formula & symmetry & method & result & observed \\
\hline
ordered W0.5Mo0.5Mn & Fm-3m, #225 & r2SCAN & largest atomic moment 2.48 μB; magnetisation 0.58 T; size of the spin polarisation at Fermi level 59 %; lead of parallel spins over the best other order 74 meV per magnetic atom & - \\
TcCCl7 & P-1, #2 & r2SCAN+rVV10 & largest atomic moment 1.85 μB; magnetisation 0.00 T; lead of parallel spins over the best other order -4 meV per magnetic atom & - \\
Zn2Ga3MoO8 & P4322 & r2SCAN & largest atomic moment 1.23 μB; magnetisation 0.00 T & - \\
cobalt manganese silicide (Co2MnSi) & P4/mmm, #123 & r2SCAN & largest atomic moment 3.09 μB; magnetisation 1.33 T; size of the spin polarisation at Fermi level 100 %; lead of parallel spins over the best other order 121 meV per magnetic atom & Co2MnSi (L21, Fm-3m): ordered moment = 3.6 μB (for Mn); Co2MnSi (full Heusler, Fm-3m): saturation magnetisation = 1.27 T \\
tetragonal MnCuAs & P4/nmm & r2SCAN+rVV10 & largest atomic moment 3.43 μB; magnetisation 0.00 T; size of the spin polarisation at Fermi level 0.00 %; lead of parallel spins over the best other order -108 meV per magnetic atom & MnCuAs (tetragonal Cu2Sb type, P4/nmm): ordered moment = 3.6 μB (film, for Mn, 300 K, neutron diffraction) \\
PaCmFe4 & P-3m1, #164 & r2SCAN & largest atomic moment 7.15 μB; magnetisation 0.09 T; size of the spin polarisation at Fermi level 37 %; lead of parallel spins over the best other order -58 meV per magnetic atom & - \\
Sn3VO5 & P21/c & r2SCAN+U+rVV10 & largest atomic moment 1.49 μB; magnetisation 0.00 T; lead of parallel spins over the best other order -10 meV per magnetic atom & - \\
MgGe2VO6 & R-3, #148 & r2SCAN+U & largest atomic moment 2.17 μB; magnetisation 0.00 T; lead of parallel spins over the best other order -233 meV per magnetic atom & - \\